| crystal | space group | system | measured | functional | remark | result |
|---|---|---|---|---|---|---|
| CaSr2PdO5 | Immm | - | - | PET-MAD-S 1.6 (machine-learned potential) | without LO-TO splitting | maximum zone-center phonon frequency (no LO-TO splitting) 720 1/cm |
| Hf₄C₂GeZn | P6̄m2, No. 187 | - | - | r2SCAN+SOC | - | formation enthalpy -0.8 eV per atom |
| rhombohedral BiBaO₃ | - | applied [0001]–[112̄0] shear of +1.2% | - | HSE06 | doubtful: the cells may differ in a second way, such as a distortion that only some of them made, so their differences needn't come from the stated change | calculated lowest direct band-gap energy E_dir 2.017 eV; strain energy per atom -0.237 meV per atom |
| GaAl₅P₅As | Pmm2, No. 25 | applied [001]–[010] shear of +6.75% | - | SCAN+rVV10 | - | direction-averaged hole mass m_h (harmonic mean) 0.334 mₑ |
| Mn₅Ge | R32, No. 155 | - | - | MACE-MPA-0 (machine-learned potential) | not the ground state | c44 37.67 GPa; Voigt-Reuss-Hill Poisson ratio ν_VRH 0.335; longitudinal sound velocity v_l (polycrystalline) 5.081 km/s; shear sound speed (polycrystalline) 2.533 km/s; Debye temperature from elastic constants 376.5 K |
| CrMg₃O₆ | R3, No. 146 | - | - | GGA-PBEsol | doubtful | effective mass of electrons 2.42 mₑ |
| ordered Ba₀.₅Sr₀.₅Ga₂O₄ | P1, No. 1 | - | - | GGA-PBEsol | - | calculated lowest direct band-gap energy E_dir 3.041 eV |
| DyMnSb2 | P4/nmm | - | - | r²SCAN | - | atomic volume 25 Å^3/atom |
| SnZrPb₂O₆ | Pmm2, No. 25 | -1% (001) biaxial strain | - | WC | - | effective mass of electrons 0.33 mₑ |
| TaRb₃Te₄ | I4̄3m, No. 217 | - | - | HSE03 | - | calculated lowest direct band-gap energy E_dir 1.892 eV; direction-averaged hole mass m_h (harmonic mean) 0.864 mₑ |
| InPt₂U | I4/mmm, No. 139 | under biaxial strain of +3% in the (001) plane, other dimensions fixed | - | OFR2 | doubtful: the run may have ended in a false, metastable or unconverged electronic or spin state | mean density of states in a window of roughly ±0.4 eV centred on E_F 1.222 states/eV per atom; highest spin magnetic moment among all atomic sites 1.957 μB |
| PtS2O8 | C2/m | - | - | RS-DDH | - | calculated bandgap 4.4 eV |
| ZnS | P63mc | - | ZnS (10-layer polytype, P63mc): volume = 19.76 Å³/atom (diffraction) | PET-OMat-S (machine-learned potential) | - | atomic volume 20 Å^3/atom |
| Ag3Cd2PO6 | C2/m | - | - | GGA-PBEsol | - | effective mass of electrons 0.33 mₑ |
| rhombohedral V₂O₃ | - | -0.5% (112̄0) biaxial strain | unstrained V2O3 (R-3c): ordered moment = 1.2 μB (for V) | HSE06 | - | highest spin magnetic moment among all atomic sites 1.897 μB |
| NiPbC₂O₆ | R3̄m, No. 166 | under 2.5 GPa pressure | - | HSE06 | - | atomic volume 11 Å^3/atom |
| TiMo3 | R-3m | +3% biaxial strain in the (11-20) plane | - | optB88-vdW | - | mean density of states in a window of roughly ±0.2 eV centred on E_F 0.806 states/eV per atom; average Fermi velocity 5.359 10⁵ m/s |
| Ga₂Ir₃Ta | P4/mmm, No. 123 | under 5 GPa pressure | - | r2SCAN-L | - | atomic volume 14 Å^3/atom |
| Zn₁₂TaHfY₂ | P6̄m2, No. 187 | - | - | WC | - | mean density of states in a window of roughly ±0.4 eV centred on E_F 0.420 states/eV per atom |
| BiAg₃O₄ | Fmm2, No. 42 | - | - | GGA-PBEsol | - | atomic volume 17 Å^3/atom |
| C₄H₉NO₄S | Pc, No. 7 | - | - | r2SCAN+D3(BJ) | - | effective mass of electrons 2.45 mₑ |
| NiFe₇ | I4/mmm, No. 139 | - | - | GGA-PBEsol | - | wavenumber of the lowest-lying optical phonon at the Brillouin zone centre (negative if imaginary) 188.3 1/cm |
| MoNi7 | Fm-3m | -4.5% biaxial strain in the (001) plane, other dimensions held | - | r²SCAN | - | mean density of states in a window of roughly ±0.2 eV centred on E_F 0.951 states/eV per atom; spin polarization ratio near the Fermi energy -32.28 %; highest spin magnetic moment among all atomic sites 0.834 μB; strain energy per atom 82.15 meV per atom; ⟨σ_∥⟩ (tension positive) -29.12 GPa |
| NbOI₂ | C2/m, No. 12 | lattice fixed to that of NbOBr₂ | - | r2SCAN+D3(BJ) | - | calculated lowest direct band-gap energy E_dir 0.892 eV |
| In₂MgSe₂Te₂ | C2, No. 5 | - | - | LDA | - | effective mass of electrons 0.13 mₑ |
| PdSe | P63/mmc | - | - | vdW-DF3-opt2 | - | formation enthalpy -0.3 eV per atom |
| Sc5RhAu4 | P4/mmm | - | - | vdW-DF-C09 | - | mean density of states in a window of roughly ±0.2 eV centred on E_F 0.735 states/eV per atom |
| Co2Au2GaSb | P-6m2 | - | - | SevenNet-l3i5 (machine-learned potential) | - | wavenumber of the lowest-lying optical phonon at the Brillouin zone centre (negative if imaginary) -77.21 1/cm |
| CaInSeS | R3m | - | - | SevenNet-0 (machine-learned potential) | - | bulk modulus K 44 GPa |
| pseudobrookite-type TiGa₂O₅ | - | - | - | vdW-DF3-opt2 | - | effective mass of electrons 1.35 mₑ |
| Mo₁₄NbTi | Cmmm, No. 65 | -1.5% uniaxial strain parallel to [001] | - | GGA-PBEsol | doubtful | strain energy per atom 3.377 meV per atom |
| FeGeAl | I4mm, No. 107 | - | - | RPA@PBEsol | doubtful: it includes the strain energy of another functional's geometry | formation enthalpy -0.1 eV per atom |